First-principles data

crystal  space group  case  theory  remark  result  measured
half-Heusler TiIrAs  F-43m, cubic  pressurized to 2 GPa  PBEsol  -  volume per atom 16.7 Å³ per atom  -
Ge1 N2 Si1 V4  P-6m2, hexagonal  -  PET-OMAD-S (machine-learned potential)  -  C44 122.6 GPa; Poisson's ratio νH in the Hill approximation 0.284; vL (polycrystal) 7.155 km/s; transverse acoustic velocity vT in polycrystalline form 3.927 km/s; θD from the mean sound velocity 583.6 K  -
TiCoPtGa  I-4m2  at 8 GPa  MACE-MPA-0 (machine-learned potential)  without LO-TO splitting  ω_max(Γ) 258 cm^-1  -
magnesium cadmium zinc sulfide MgCdZn2S4  I-42m, tetragonal  +0.75% axial strain in the [110] direction  r²SCAN  -  lowest ω_opt(Γ) (< 0 if imaginary) 77.01 cm^-1; average high-frequency dielectric constant 4.972; static refractive index n(0) averaged over directions 2.230  -
Mo-Pt compound MoPt3  Pmmn, orthorhombic  -  HSE06  -  electronic density of states near the Fermi level (within about 0.2 eV) 0.535 states/eV per atom  -
S2 Se1 Zn3  Cmc2_1, orthorhombic  -  HSE06  -  volume per atom 21.0 Å³ per atom  -
rhombohedral LaFeO3  R-3c  -  PBEsol  -  electronic density of states near the Fermi level (within about 0.4 eV) 0.545 states/eV per atom; spin polarisation of the electronic states near the Fermi level -62.58 %; maximum spin magnetic moment on a single atom 2.499 μB  LaFeO3 (orthorhombic perovskite, Pnma): ordered moment 4.6 μB (for Fe)
La-In-Ga-Sn compound LaInGaSn  Pmmm, orthorhombic  -  PBEsol  -  vL (polycrystal) 3.829 km/s; transverse acoustic velocity vT in polycrystalline form 2.154 km/s; θD from the mean sound velocity 245.4 K  -
Ag1 Al1 S1 Se1  I2_12_12_1, orthorhombic  -  PET-OMAD-S (machine-learned potential)  -  maximum zone-centre vibrational frequency of the computational cell 417.2 cm^-1; mixing enthalpy with respect to I-42d AgAlSe2 and I-42d AgAlS2 4.134 meV atom⁻¹  -
Ge1 O8 Si1 Sr4  F222, orthorhombic  -  r2SCAN+D3(BJ)-ATM  -  total (electronic + ionic) dielectric constant 8.3  -
zinc scandium aluminum sulfide Zn3ScAlS6  R3m, rhombohedral  -  r2SCAN+D3(BJ)  without LO-TO splitting  ω_max(Γ) 446 cm^-1  -
barium zinc copper phosphide Ba2ZnCuP2  P-6m2, hexagonal  -  HSE06  -  transverse acoustic velocity vT in polycrystalline form 2.717 km/s; θD from the mean sound velocity 309.3 K  -
cubic CdO2  Pa-3  -3.6% biaxial strain in the (110) plane  r²SCAN  -  total (electronic + ionic) dielectric constant 9.1  -
calcium scandium niobium oxide Ca2ScNbO6  Fm-3m, cubic  -  N12  -  me* 0.60 m0  -
B2 P1 Sb1  R3m, rhombohedral  +1.5% axial strain along [0001] at fixed cross-section  PBEsol  doubtful: the gap is so narrow that the bands may be crossed or inverted  calculated E_gap 0.14 eV  -
Ta-Rh-Zn compound TaRh2Zn  P4/mmm, tetragonal  -  vdW-DF2  -  volume per atom 16.2 Å³ per atom  -